With PET-OMat-S (machine-learned potential), we obtain for Mn2AlSb (P21) (+1.6% biaxial strain in the (100) plane) a volume of 15.9 Å³/atom.
With SCC-DFTB (tight binding), we obtain for cubic elemental silver (Ag) (Fm3̄m) (+3% uniaxial strain along [110]) a volume of 19.3 Å³/atom. As measured, unstrained Ag (Fm-3m) has a volume of 16.87 Å³/atom (diffraction).
With PBEsol, we obtain for monoclinic Mo₂NbZr (P2/m) a volume of 17.1 Å³/atom.
With PBEsol, we obtain for rhombohedral magnesium metastannate (MgSnO₃) (R32) (-1.2% uniaxial strain along [11-20]) a volume of 11.3 Å³/atom.
Calculations on TaNbMo2Ni12 (Pmm2) (-0.75% biaxial strain in the (001) plane) with MACE-MPA-0 (machine-learned potential) yield a volume of 12.1 Å³/atom.
Calculations on layered LiCoO2 (R-3m) (+1.5% uniaxial strain along [0001]) with PBE yield a volume of 8.3 Å³/atom. Experiment gives unstrained LiCoO2 (R-3m) a volume of 8.06 Å³/atom (diffraction).
With PBE, we obtain for trigonal TiHf₂CN₂ (P3m1) (-0.5% biaxial strain in the (11-20) plane) a volume of 11.3 Å³/atom.
Calculations on Ce4AuZnCu2 (Pmmm) with PBE yield a volume of 21.6 Å³/atom.